Calculated properties

When W replacing Cr (W$_\text{Cr}$) in C40 chromium disilicide in P6$_{2}$22 (1/9 substitution) is calculated with HISS, the calculated widest gap near the Fermi level is 1.698 eV and the calculated gap between filled and empty levels is 1.698 eV. As measured, undoped CrSi2 (C40 hexagonal, P6222) has a band gap of 0.35 eV (indirect).
We ran HSE on a neutral Pb vacancy in PbSn2Te3 in Immm (30-atom cell) and found that its calculated widest gap near the Fermi level is 0.577 eV and its calculated gap between filled and empty levels is 0.000 eV.
We ran HSE on As replacing Ta (As$_\text{Ta}$) in cubic potassium tantalum oxide (1/8 substitution) and found that its calculated widest gap near the Fermi level is 3.167 eV and its calculated gap between filled and empty levels is 3.167 eV. When undoped KTaO3 (Pm-3m) is measured, the band gap is 3.55 eV (295 K, spectroscopic ellipsometry).
We ran HSE on Mg$_{2}$AgInTe$_{4}$ in I$\bar{4}$2m and found that its calculated widest gap near the Fermi level is 2.045 eV and its calculated gap between filled and empty levels is 2.045 eV.
We ran HSE on Se replacing P (Se$_\text{P}$) (site 1 of 6) in In$_{4}$Al$_{3}$P$_{6}$Sb in P1 (1/12 substitution) and found that its calculated widest gap near the Fermi level is 1.578 eV and its calculated gap between filled and empty levels is 0.000 eV.
When Zn replacing Ni (Zn$_\text{Ni}$) in Ba$_{3}$NiO$_{4}$ in R$\bar{3}$c (1/4 substitution) is calculated with HSE, the calculated widest gap near the Fermi level is 3.497 eV, the calculated gap between filled and empty levels is 3.497 eV, the net spin moment of the cell is 6 μB and the largest spin moment on one atom is 1.528 μB.
When a neutral Li vacancy in RbLiCrO4 in P31c (42-atom cell) is calculated with GGA-PBEsol, the calculated widest gap near the Fermi level is 2.947 eV and the calculated gap between filled and empty levels is 0.000 eV.
When Ta replacing Ba (Ta$_\text{Ba}$) in K2NiF4-type Ba$_{2}$ZrO$_{4}$ (1/10 substitution) is calculated with RS-DDH, the calculated widest gap near the Fermi level is 4.222 eV, the calculated gap between filled and empty levels is 0.536 eV, the net spin moment of the cell is 3 μB and the largest spin moment on one atom is 0.093 μB.
We ran HSE on HfSn$_{3}$O$_{8}$ in P2 and found that its calculated widest gap near the Fermi level is 4.101 eV and its calculated gap between filled and empty levels is 4.101 eV.
We ran HSE on a neutral Y-on-Li antisite in LiYS2 in I41/amd (32-atom cell) (remark: doubtful: a hybrid seldom loses a moment, so this one has probably kept a false state from its start) and found that its calculated widest gap near the Fermi level is 2.239 eV, its calculated gap between filled and empty levels is 0.000 eV, its net spin moment of the cell is 0.000 μB and its largest spin moment on one atom is 0.000 μB.
When In replacing Pb (In$_\text{Pb}$) in scrutinyite (lead(IV) oxide) (1/8 substitution) is calculated with HISS, the calculated widest gap near the Fermi level is 1.000 eV, the calculated gap between filled and empty levels is 1.000 eV, the net spin moment of the cell is 1 μB and the largest spin moment on one atom is 0.513 μB. Experimentally, undoped PbO2 (β, P42/mnm) has an optical gap of 1.7 eV.
We ran HSE on Sn replacing Zr (Sn$_\text{Zr}$) (next to 3 S and 3 Se) in a sheet of Zr$_{2}$TiS$_{3}$Se$_{3}$ (1/6 substitution) and found that its calculated widest gap near the Fermi level is 0.771 eV and its calculated gap between filled and empty levels is 0.771 eV.
We ran r²SCAN on Bi substituting for Ga in wurtzite GaN in P63mc (1 in 18) and found that its calculated widest gap near the Fermi level is 1.146 eV and its calculated gap between filled and empty levels is 1.146 eV. In the lab, undoped GaN (2H, P63mc) shows a band gap of 3.39 eV (300 K).
We ran r2SCAN+rVV10 on wolframite-type MgWO4 in P2/c and found that its calculated widest gap near the Fermi level is 3.798 eV and its calculated gap between filled and empty levels is 3.798 eV. In experiments on it, the optical gap is 4.17 eV (at an unstated temperature, by ultraviolet–visible spectroscopy, on a sample made by solid-state reaction).
When a neutral Ga-on-P antisite (Ga$_\text{P}$) (site 2 of 3) in InGa$_{5}$P$_{6}$ in P$\bar{4}$m2 (periodic cell with 24 atoms) is calculated with HSE (remark: doubtful), the calculated widest gap near the Fermi level is 0.458 eV.
When B replacing Ga (B$_\text{Ga}$) in InGa$_{2}$Al$_{3}$P$_{6}$ in P1 (1/6 substitution) is calculated with GGA-PBEsol, the calculated widest gap near the Fermi level is 1.416 eV and the calculated gap between filled and empty levels is 1.416 eV.
When a neutral P vacancy (V$_\text{P}$) in ordered AlP$_{0.5}$As$_{0.5}$ in Pca2$_{1}$ (periodic cell with 32 atoms) is calculated with HSE (remark: doubtful), the calculated widest gap near the Fermi level is 0.344 eV.
We ran WC on Li4CuCl5 in R3m and found that its calculated widest gap near the Fermi level is 1.710 eV and its calculated gap between filled and empty levels is 1.710 eV.
When Bi replacing S (Bi$_\text{S}$) (site 1 of 2) in InPS$_{2}$Se$_{2}$ in P1 (1/12 substitution) is calculated with GGA-PBEsol (remark: doubtful), the calculated widest gap near the Fermi level is 0.487 eV.
We ran HSE on CaMnGe$_{2}$O$_{7}$ in C2 and found that its calculated widest gap near the Fermi level is 2.813 eV, its calculated gap between filled and empty levels is 2.813 eV and its largest spin moment on one atom is 2.733 μB.
When thallium aluminum molybdate in P$\bar{3}$m1 is calculated with OFR2, the calculated widest gap near the Fermi level is 3.999 eV and the calculated gap between filled and empty levels is 3.999 eV.
We ran DD-r2SCANH on zincblende magnesium selenide and found that its calculated widest gap near the Fermi level is 4.570 eV and its calculated gap between filled and empty levels is 4.570 eV. In the lab, it shows a band gap of 4.0 eV (zincblende).
When HfV2O7 in Pa-3 is calculated with HISS, the calculated widest gap near the Fermi level is 5.041 eV and the calculated gap between filled and empty levels is 5.041 eV.
We ran HSE on YLuSc$_{2}$O$_{6}$ in R3 and found that its calculated widest gap near the Fermi level is 6.314 eV and its calculated gap between filled and empty levels is 6.314 eV.
We ran HSE on Nb replacing Mo (Nb$_\text{Mo}$) in a sheet of ZnMoF$_{6}$ (1/4 substitution) and found that its calculated widest gap near the Fermi level is 2.147 eV, its calculated gap between filled and empty levels is 0.103 eV, its net spin moment of the cell is 7 μB and its largest spin moment on one atom is 1.654 μB.
When Ga3P2As in P3m1 is calculated with HSE, the calculated widest gap near the Fermi level is 1.739 eV and the calculated gap between filled and empty levels is 1.739 eV.
When RbTbZnTe$_{3}$ in Cmcm is calculated with HSE (remark: not the ground state), the calculated widest gap near the Fermi level is 1.871 eV, the calculated gap between filled and empty levels is 1.871 eV and the largest spin moment on one atom is 5.913 μB.
When a neutral Al vacancy (site 2 of 3) in Al2S3 in R-3 (70-atom cell) is calculated with TASK, the calculated widest gap near the Fermi level is 3.595 eV and the calculated gap between filled and empty levels is 0.000 eV. Measurements on undoped Al2S3 (P61) find a band gap of 4.1 eV.
We ran HSE on a neutral O interstitial in Ba3Ti2MnO9 in P-3m1 (45-atom cell) and found that its calculated widest gap near the Fermi level is 2.743 eV, its calculated gap between filled and empty levels is 2.743 eV, its net spin moment of the cell is 9 μB and its largest spin moment on one atom is 2.750 μB.
When Mn replacing Li (Mn$_\text{Li}$) (site 2 of 2) in Li$_{6}$CoO$_{4}$ in P4$_{2}$/nmc (8.33% Mn doping) is calculated with HSE, the calculated widest gap near the Fermi level is 1.303 eV, the calculated gap between filled and empty levels is 1.303 eV and the net spin moment of the cell is 10 μB.
We ran GGA-PBEsol on Ga replacing Sn (Ga$_\text{Sn}$) in a sheet of HfSn$_{2}$S$_{6}$ (1/8 substitution) and found that its calculated widest gap near the Fermi level is 0.917 eV and its calculated gap between filled and empty levels is 0.000 eV.
When Cl substituting for F (site 3 of 3) in TiGaF5 in C2/c (1 in 20) is calculated with HSE (remark: doubtful: it relaxed to a cell whose proportions differ from the given one's by over 8%), the calculated widest gap near the Fermi level is 2.917 eV and the calculated gap between filled and empty levels is 2.917 eV.